Calculated properties

r2SCAN predicts that Sr₂Au₃ZnGa₄ (P-4m2) has a lattice parameter a of 4.454 angstrom and a c lattice constant of 10.62 angstrom. r2SCAN predicts that In₂GaP₃ (C2/m) has a lattice parameter a of 6.602 angstrom, a cell length b of 11.45 angstrom, a c lattice constant of 3.774 angstrom, a mass density of 5.581 g cm⁻³, a mean nearest-neighbour distance of 2.645 angstrom and a P–neighbour distance averaged over the 6 closest atoms of 2.691 angstrom. r2SCAN gives Zr₃Fe₂Cu₂P₄ (P-3m1) a lattice parameter a of 3.728 angstrom and a c lattice constant of 13.38 angstrom. r2SCAN gives NbPtB (Cmcm) a lattice parameter a of 3.452 angstrom, a cell length b of 13.99 angstrom and a c lattice constant of 3.148 angstrom. HSE06 gives K₃AlO₃ (C2/m) a lattice parameter a of 6.961 angstrom, a cell length b of 11.07 angstrom and a c lattice constant of 6.484 angstrom. PBEsol predicts that NbRh₃ (Pm-3m) has a lattice parameter a of 3.845 angstrom. When it is measured, a = 3.857 Å (diffraction). r2SCAN gives SnGe₇Se₇Te (Pmm2) a lattice parameter a of 3.937 angstrom, a cell length b of 11.54 angstrom and a c lattice constant of 8.688 angstrom. HSE06 gives tin at the arsenic position (Sn_As) in chalcopyrite MgSiAs₂ (3.12% Sn-doped) a lattice parameter a of 5.938 angstrom, a c lattice constant of 10.73 angstrom, an average distance from the impurity site to the 4 nearest atoms of 2.684 angstrom and a per-atom volume change ΔV/V_0 of 0.952 %.